Computed values

- Zr6ZnSb2 in #189, at 2 GPa: DFT-r2SCAN volume 22 A^3/atom
- GeNS3 in #148, on the lattice of SnNS3: r2SCAN+rVV10 calculated band-gap energy 0.0 eV
- KLiIrCl6 in #149: DFT-PBEsol total magnetic moment per atom 0.1 μ_B/atom
- In7PAs6 in R3m: r2SCAN+rVV10 (remark: doubtful: it includes the strain energy of another functional's geometry) formation energy from the elements -0.4 eV/atom
- double perovskite Sr2CuTeO6: DFT-r2SCAN maximum atom-resolved spin moment 0.677 μ_B; vs experimental value: ordered moment = 0.69 μB (tetragonal double perovskite, powder, for Cu, 1.5 K, neutron diffraction)
- CsHgScCl6 in #149: GW (G0W0 from HSE06) calculated band-gap energy 5.6 eV
- WSBr4 in P-1, on the lattice of WSCl4: HSE06+D3(BJ) energy at which optical absorption first reaches 10 per micrometre 2.140 eV, reflectance (589 nm) 33.50 %, refractive index at 589 nm 3.714, absorption index k at 589 nm 0.341, refractive index at 193 nm 1.731, absorption index k at 193 nm 1.001
- HfNb2N in P4/nmm: PET-OMAD-S (machine-learned potential) K0 181 GPa